[r²SCAN] Ba1 Ge1 Ni1 in Pnma: slope of ω(P) for the highest-energy phonon = 5.6 cm-1/GPa, −d ln ω_max/d ln V = 0.80, minimum Grüneisen coefficient of vibrational modes with wavenumbers of at least 50 cm-1 = -0.2, volumetric elastic modulus = 45 GPa
[r²SCAN] Co1 Ta2 in I4/mcm: slope of ω(P) for the highest-energy phonon = 2.6 cm-1/GPa, −d ln ω_max/d ln V = 1.91, minimum Grüneisen coefficient of vibrational modes with wavenumbers of at least 50 cm-1 = 1.0, volumetric elastic modulus = 236 GPa
[r²SCAN] Ti2GaC MAX phase in P63/mmc: slope of ω(P) for the highest-energy phonon = 4.2 cm-1/GPa, −d ln ω_max/d ln V = 0.99, minimum Grüneisen coefficient of vibrational modes with wavenumbers of at least 50 cm-1 = 0.94, volumetric elastic modulus = 150 GPa
[r²SCAN+rVV10] Ba1 P2 Sr1 Zn1 in Cmc21: slope of ω(P) for the highest-energy phonon = 5.8 cm-1/GPa, −d ln ω_max/d ln V = 0.99, minimum Grüneisen coefficient of vibrational modes with wavenumbers of at least 50 cm-1 = 0.4, volumetric elastic modulus = 47 GPa
[r²SCAN+rVV10] AgGa2AsSe2 in I-4m2: slope of ω(P) for the highest-energy phonon = 4.5 cm-1/GPa, −d ln ω_max/d ln V = 1.06, minimum Grüneisen coefficient of vibrational modes with wavenumbers of at least 50 cm-1 = -0.8, volumetric elastic modulus = 65 GPa
[r²SCAN] Co2CrGa in Fm-3m: slope of ω(P) for the highest-energy phonon = 2.2 cm-1/GPa, −d ln ω_max/d ln V = 1.77, minimum Grüneisen coefficient of vibrational modes with wavenumbers of at least 50 cm-1 = 1.77, volumetric elastic modulus = 215 GPa
[r²SCAN+U] Fe-langasite Ba3Fe3TaSi2O14: slope of ω(P) for the highest-energy phonon = 4.8 cm-1/GPa, −d ln ω_max/d ln V = 0.45, minimum Grüneisen coefficient of vibrational modes with wavenumbers of at least 50 cm-1 = -4.5, volumetric elastic modulus = 92 GPa
[r²SCAN] Ce1 Cu1 Si1 in P63/mmc: slope of ω(P) for the highest-energy phonon = 6.7 cm-1/GPa, −d ln ω_max/d ln V = 1.75, minimum Grüneisen coefficient of vibrational modes with wavenumbers of at least 50 cm-1 = -0.4, volumetric elastic modulus = 79 GPa
[r²SCAN+U] inverse spinel NiGa2O4 in P4122: slope of ω(P) for the highest-energy phonon = 5.1 cm-1/GPa, −d ln ω_max/d ln V = 1.49, minimum Grüneisen coefficient of vibrational modes with wavenumbers of at least 50 cm-1 = 0.1, volumetric elastic modulus = 213 GPa
[r²SCAN] In1 N1 Ti3 in Cmcm: slope of ω(P) for the highest-energy phonon = 4.9 cm-1/GPa, −d ln ω_max/d ln V = 1.09, minimum Grüneisen coefficient of vibrational modes with wavenumbers of at least 50 cm-1 = 0.8, volumetric elastic modulus = 138 GPa
[r²SCAN] rocksalt AgCl in Fm-3m: slope of ω(P) for the highest-energy phonon = 8.5 cm-1/GPa, −d ln ω_max/d ln V = 3.70, minimum Grüneisen coefficient of vibrational modes with wavenumbers of at least 50 cm-1 = 3.7, volumetric elastic modulus = 50 GPa; vs measured: bulk modulus = 44 GPa
[r²SCAN] half-Heusler LiGaSi: slope of ω(P) for the highest-energy phonon = 7.2 cm-1/GPa, −d ln ω_max/d ln V = 1.44, minimum Grüneisen coefficient of vibrational modes with wavenumbers of at least 50 cm-1 = 1.26, volumetric elastic modulus = 66 GPa
[r²SCAN] AgGaCr4Se8 in F-43m: slope of ω(P) for the highest-energy phonon = 5.5 cm-1/GPa, −d ln ω_max/d ln V = 1.39, minimum Grüneisen coefficient of vibrational modes with wavenumbers of at least 50 cm-1 = -0.1, volumetric elastic modulus = 74 GPa
[r²SCAN] Fe1 In1 La3 S7 in P63: slope of ω(P) for the highest-energy phonon = 6.8 cm-1/GPa, −d ln ω_max/d ln V = 1.05, minimum Grüneisen coefficient of vibrational modes with wavenumbers of at least 50 cm-1 = -0.2, volumetric elastic modulus = 55 GPa
[r²SCAN+rVV10] BaY2O2 in I4/mmm: slope of ω(P) for the highest-energy phonon = 11.8 cm-1/GPa, −d ln ω_max/d ln V = 0.82, minimum Grüneisen coefficient of vibrational modes with wavenumbers of at least 50 cm-1 = 0.15, volumetric elastic modulus = 35 GPa
[r²SCAN] Bi1 Ca1 O3 in R3: slope of ω(P) for the highest-energy phonon = 7.3 cm-1/GPa, −d ln ω_max/d ln V = 1.17, minimum Grüneisen coefficient of vibrational modes with wavenumbers of at least 50 cm-1 = 0.45, volumetric elastic modulus = 95 GPa
[r²SCAN] Cu1 Ge1 O3 in R-3: slope of ω(P) for the highest-energy phonon = 2.6 cm-1/GPa, −d ln ω_max/d ln V = 0.22, minimum Grüneisen coefficient of vibrational modes with wavenumbers of at least 50 cm-1 = -3.2, volumetric elastic modulus = 74 GPa; vs measured: Cu1 Ge1 O3 (Pmma): bulk modulus = 40 GPa
[r²SCAN] beta-MoB2: slope of ω(P) for the highest-energy phonon = 4.7 cm-1/GPa, −d ln ω_max/d ln V = 1.59, minimum Grüneisen coefficient of vibrational modes with wavenumbers of at least 50 cm-1 = 1.12, volumetric elastic modulus = 309 GPa; vs measured: bulk modulus = 296 GPa (powder, synchrotron XRD in diamond anvil cell)
[r²SCAN] cubic CaF2: slope of ω(P) for the highest-energy phonon = 5.8 cm-1/GPa, −d ln ω_max/d ln V = 1.57, minimum Grüneisen coefficient of vibrational modes with wavenumbers of at least 50 cm-1 = 1.57, volumetric elastic modulus = 90 GPa; vs measured: bulk modulus = 82.71 GPa (single crystal)
[r²SCAN] Ca2 O16 Zr7 in R-3: slope of ω(P) for the highest-energy phonon = 4.7 cm-1/GPa, −d ln ω_max/d ln V = 1.10, minimum Grüneisen coefficient of vibrational modes with wavenumbers of at least 50 cm-1 = 0.89, volumetric elastic modulus = 185 GPa
[r²SCAN] Bi2 S6 Ta3 in P63/mcm: slope of ω(P) for the highest-energy phonon = 5.4 cm-1/GPa, −d ln ω_max/d ln V = 1.02, minimum Grüneisen coefficient of vibrational modes with wavenumbers of at least 50 cm-1 = 0.15, volumetric elastic modulus = 76 GPa
[r²SCAN] Ca2 N3 P1 in Cmce: slope of ω(P) for the highest-energy phonon = 7.3 cm-1/GPa, −d ln ω_max/d ln V = 0.86, minimum Grüneisen coefficient of vibrational modes with wavenumbers of at least 50 cm-1 = -0.5, volumetric elastic modulus = 129 GPa
[r²SCAN] Ni1 Rh2 S4 in Fd-3m: slope of ω(P) for the highest-energy phonon = 10.9 cm-1/GPa, −d ln ω_max/d ln V = 2.90, volumetric elastic modulus = 99 GPa
[r²SCAN] orthorhombic MgGeN2 in Pna21: slope of ω(P) for the highest-energy phonon = 5.1 cm-1/GPa, −d ln ω_max/d ln V = 1.05, minimum Grüneisen coefficient of vibrational modes with wavenumbers of at least 50 cm-1 = -0.2, volumetric elastic modulus = 162 GPa
[r²SCAN+U] Fe-langasite Sr3Fe3SbSi2O14: slope of ω(P) for the highest-energy phonon = 4.2 cm-1/GPa, −d ln ω_max/d ln V = 0.43, minimum Grüneisen coefficient of vibrational modes with wavenumbers of at least 50 cm-1 = -2.9, volumetric elastic modulus = 101 GPa
[r²SCAN] Heusler Rh2CuSn in Fm-3m: slope of ω(P) for the highest-energy phonon = 2.4 cm-1/GPa, −d ln ω_max/d ln V = 2.30, minimum Grüneisen coefficient of vibrational modes with wavenumbers of at least 50 cm-1 = 2.24, volumetric elastic modulus = 199 GPa
[r²SCAN] YRhGa in Pnma: slope of ω(P) for the highest-energy phonon = 3.1 cm-1/GPa, −d ln ω_max/d ln V = 1.82, minimum Grüneisen coefficient of vibrational modes with wavenumbers of at least 50 cm-1 = 0.6, volumetric elastic modulus = 117 GPa
[r²SCAN] Ge6 Mn6 Sc1 in P6/mmm: slope of ω(P) for the highest-energy phonon = 5.0 cm-1/GPa, −d ln ω_max/d ln V = 2.04, minimum Grüneisen coefficient of vibrational modes with wavenumbers of at least 50 cm-1 = 0.91, volumetric elastic modulus = 139 GPa
[r²SCAN] B2 Co5 Ta3 in P4/mbm: slope of ω(P) for the highest-energy phonon = 4.1 cm-1/GPa, −d ln ω_max/d ln V = 1.86, minimum Grüneisen coefficient of vibrational modes with wavenumbers of at least 50 cm-1 = 0.8, volumetric elastic modulus = 258 GPa
[r²SCAN] B1 Hf3 N2 in Immm: slope of ω(P) for the highest-energy phonon = 2.8 cm-1/GPa, −d ln ω_max/d ln V = 0.98, minimum Grüneisen coefficient of vibrational modes with wavenumbers of at least 50 cm-1 = 0.98, volumetric elastic modulus = 240 GPa
[r²SCAN] D019 Ti3Al: slope of ω(P) for the highest-energy phonon = 4.4 cm-1/GPa, −d ln ω_max/d ln V = 1.68, minimum Grüneisen coefficient of vibrational modes with wavenumbers of at least 50 cm-1 = 0.6, volumetric elastic modulus = 121 GPa; vs measured: bulk modulus = 113 GPa
[r²SCAN] MoP in P-6m2: slope of ω(P) for the highest-energy phonon = 2.5 cm-1/GPa, −d ln ω_max/d ln V = 1.36, minimum Grüneisen coefficient of vibrational modes with wavenumbers of at least 50 cm-1 = 1.36, volumetric elastic modulus = 226 GPa; vs measured: bulk modulus = 213 GPa (WC-type hexagonal, powder, 300 K, high-pressure synchrotron XRD)